crystal, space group, method, remark, mean atomic volume [Å^3/atom], observed
zinc-blende AlAs, F-43m, RPBE, -, 24, volume = 22.67 Å³/atom (diffraction)
B-type Sm₂O₃, -, LAK, -, 15, volume = 14.97 Å³/atom (diffraction)
Br9 Cs3 Sb2, "P3̄m1, no. 164", DFT (PBE), -, 41, volume = 37.80 Å³/atom (diffraction)
1T-PdTe₂, -, r²SCAN0, -, 25, "volume = 23.90 Å³/atom (113 K, diffraction)"
Cu2 O5 S2 Sc2 Sr3, "I4/mmm, no. 139", r²SCANh, -, 15, volume = 15.42 Å³/atom (diffraction)
Cs4 Ge1 P4 Se12, "Pca2₁, no. 29", PBE0, it relaxed far from the starting structure, 36, "volume = 32.01 Å³/atom (293 K, diffraction)"
cubic SrF2, Fm-3m, r²SCAN0, -, 16, volume = 15.54 Å³/atom (diffraction)
tetragonal Na₃PS₄, "P4̄2₁c, no. 114", rVV10, -, 21, "volume = 21.44 Å³/atom (300 K, diffraction)"